Simulation summary

r2SCAN+D3(BJ) run on 1T-Se₂Sn finished: V/N = 26.3 Å³/atom; vs experiment: volume 25.74 Å³/atom (diffraction)